Simulation summary

When Ge₂Si₃ in R3m, #160 (+1% biaxial strain in the (0001) plane) is calculated with DFT-PBEsol, the volume is 21 Å³/atom.

When LiAg3Cl2Br2 in P4mm (+1% uniaxial strain along [100]) is calculated with GFN1-xTB (tight binding), the volume is 22 Å³/atom.

When MoN₂W in Imm2, #44 (+1% uniaxial strain along [100]) is calculated with DFT-PBEsol, the volume is 10 Å³/atom.

We ran AM05 on GeSb₂SeTe₃ in Imm2, #44 and found that its volume is 31 Å³/atom.

When MgS₄Zn₃ in P3m1, #156 (-1.5% biaxial strain in the (0001) plane) is calculated with PET-OMat-S (machine-learned potential), the volume is 20 Å³/atom.

We ran DFT-PBEsol on Co₂GeNi₂Pb in P3m1, #156 (at 2.5 GPa) and found that its volume is 13 Å³/atom.

We ran PET-MAD-S 1.6 (machine-learned potential) on B2 YAu in Pm-3m and found that its volume is 23 Å³/atom. In the lab, YAu (Pm-3m) shows a volume of 22.54 Å³/atom (diffraction).

We ran PET-OMat-S (machine-learned potential) on BiSbO2Te2 in Cmmm (at 3 GPa) and found that its volume is 23 Å³/atom.